CoAlRuCu (space group I4/mmm) | HSE | theoretical bandgap 0.00 eV
MgYCuZn (space group F-43m) | HSE | density of states within about 0.2 eV of the Fermi energy 0.474 states/eV per atom | average Fermi velocity 6.037 10⁵ m/s | shear modulus (VRH average) 33.16 GPa | Hill-averaged Young's modulus 84.89 GPa | C11 98.67 GPa | C12 47.03 GPa
TiNi3Zn2 (space group No. 123) | GGA-PBEsol | B0 170 GPa
Co3IrSb4Te4 (space group R3) | GGA-PBEsol | polycrystalline shear wave velocity 2.913 km/s | θD from elastic constants 352.5 K
Ga3AlBP5 (space group No. 160), -1.5% [11-20] uniaxial strain | PET-MAD-S 1.6+D3(BJ) (machine-learned potential) (remark: without LO-TO splitting) | maximum zone-center phonon frequency (no LO-TO splitting) 710 cm-1
Sc4InAlN6 (space group No. 12) | AM05 | theoretical bandgap 0.84 eV
InGaPAs (space group No. 17) | GGA-PBEsol (remark: without LO-TO splitting) | maximum zone-center phonon frequency (no LO-TO splitting) 321 cm-1
Sb2Se2Te (space group No. 160), -3% [0001] uniaxial strain | PET-OMat-S+D3(BJ) (machine-learned potential) | energy relative to the unstrained structure 2.087 meV/atom | uniaxial tensile stress (negative in compression) -0.684 GPa
YHfPt4Zn2 (space group No. 187) | r²SCAN | phonon-limited in-plane resistivity ρab at 300 K 18.90 micro-ohm cm | c-axis electron-phonon resistivity at 300 K 26.47 micro-ohm cm | electron-phonon mass enhancement parameter λ 0.315 | electron mean free path at 300 K 8.429 nm
In3Ga2N4As (space group No. 160), +2.25% [0001] uniaxial strain, lateral dimensions fixed | GGA-PBEsol | softest optical mode frequency at q = 0 (negative if unstable) 43.77 cm-1
double perovskite Ba2ScTaO6 | PET-OMAD-S (machine-learned potential) | polycrystalline longitudinal sound velocity 6.239 km/s | polycrystalline shear wave velocity 3.627 km/s | θD from elastic constants 499.6 K
SrCaLa4In2N2 (space group No. 139) | LDA | density of states within about 0.4 eV of the Fermi energy 0.600 states/eV per atom
In5GaS8 (space group No. 82) | r²SCAN | softest optical mode frequency at q = 0 (negative if unstable) 25.09 cm-1
Fe2PtPd (space group No. 123) | TPSS | magnetic moment 1.69 μB/atom
W2VSi2Ge (space group Cmmm) | GGA-PBEsol | density of states within about 0.2 eV of the Fermi energy 0.663 states/eV per atom | polarization-averaged intraband plasma energy 6.464 eV | directionally averaged resistivity–mean free path product 7.424 10⁻¹⁶ Ω m²
orthorhombic germanium monoselenide, +0.5% [010] uniaxial strain | sX-LDA | theoretical direct gap Eg,dir 1.153 eV; vs measured: unstrained GeSe (orthorhombic layered, Pnma): smallest direct gap = 1.21 eV (300 K, photoreflectance)
Ba2AuN (space group No. 160) | r²SCAN | electron effective mass 0.44 m_0
Na2MgZrTe4 (space group No. 10) | HSE | theoretical bandgap 0.74 eV
HfSnO4 (space group No. 65), pressure: 2.5 GPa | PET-MAD-S 1.6+D3(BJ) (machine-learned potential) (remark: without LO-TO splitting) | maximum zone-center phonon frequency (no LO-TO splitting) 800 cm-1
ScAsSe3 (space group No. 11) | PET-OMAD-S+D3(BJ) (machine-learned potential) | B0 43 GPa
KNa2Au3C6 (space group C2/m) | CAM-B3LYP (remark: doubtful: it includes the strain energy of another functional's geometry) | E_mix (ref. NaAuC2 and KAuC2, both P4/mmm) 16.28 meV/atom
SrMg2P2 (space group No. 164) | GGA-PBEsol | average lattice thermal conductivity at 300 K 6.986 W/mK | lattice thermal conductivity perpendicular to the c axis at 300 K 7.435 W/mK | lattice thermal conductivity κL along c at 300 K 6.089 W/mK | directionally averaged lattice thermal conductivity at 300 K without isotope scattering 7.075 W/mK
CsKSe (space group No. 216), same cell size and shape as CsKS | HSE | theoretical bandgap 2.89 eV
CdPt5P (space group P4/mmm) | r²SCAN+SOC | density of states within about 0.2 eV of the Fermi energy 0.428 states/eV per atom
Sn2Pb2S2TeSe (space group Pm) | DD-RSH-CAM | theoretical direct gap Eg,dir 1.212 eV
CaNi2SiAs (space group No. 107) | r²SCAN | intrinsic resistivity at 300 K 27.9 micro-ohm cm
ScAg5 (space group No. 189) | r²SCAN | mean atomic volume 17.8 Å^3/atom
PbGe2Si2 (space group No. 160) | GGA-PBEsol (remark: without LO-TO splitting) | maximum zone-center phonon frequency (no LO-TO splitting) 370 cm-1
MgCd2Hg2S5 (space group No. 160) | GGA-PBEsol (remark: without LO-TO splitting) | maximum zone-center phonon frequency (no LO-TO splitting) 354 cm-1
ZnSe (space group Fm-3m), +2% biaxial strain in the (001) plane | HSE (remark: without LO-TO splitting) | maximum zone-center phonon frequency (no LO-TO splitting) 92 cm-1; vs measured: unstrained ZnSe (zincblende, F-43m): highest zone-centre phonon = 207 cm⁻¹ (Raman scattering)
HfV3Al2C2 (space group No. 156) | GGA-PBEsol | intrinsic resistivity at 300 K 28.1 micro-ohm cm
PbHg2ZnS4 (space group Pmm2) | optB88-vdW | formation energy from the elements -0.48 eV/atom